Calculated properties

AgBS2 (001) surface in C2/c, film 11.6 angstroms in thickness by LAK => electron affinity 3.94 eV
RuPSe (010) surface in P2_1/c, film 5.9 angstroms in thickness by DFT (PBEsol) => electron affinity 4.72 eV
ordered Mg0.2Zn0.8O (010) surface in Immm, film 8.5 angstroms in thickness by DFT (PBEsol) => electron affinity 3.85 eV; vs measured: Mg0.2Zn0.8O (P63mc): electron affinity = 3.7 eV (film, UPS and UV-vis Tauc gap)
BaRuV2O8 (10-10) surface in P-3m1, film 4.8 angstroms in thickness by HISS (remark: doubtful: this k-mesh is coarse for a metal) => electron affinity 4.63 eV
Rb2HgGeSe4 (100) surface in I-4, film 11.6 angstroms in thickness by r2SCAN meta-GGA => electron affinity 3.80 eV
rhombohedral NdOF in R-3m, (0001) surface, 13.0 Å film by HISS => electron affinity 1.20 eV
CsHg2GaSe4 (010) surface in I222, film 12.4 angstroms in thickness by DFT (PBEsol) => electron affinity 4.00 eV
Pd2Se3 in Cmcm, sheet, 3 layers by revTPSS => electron affinity 4.45 eV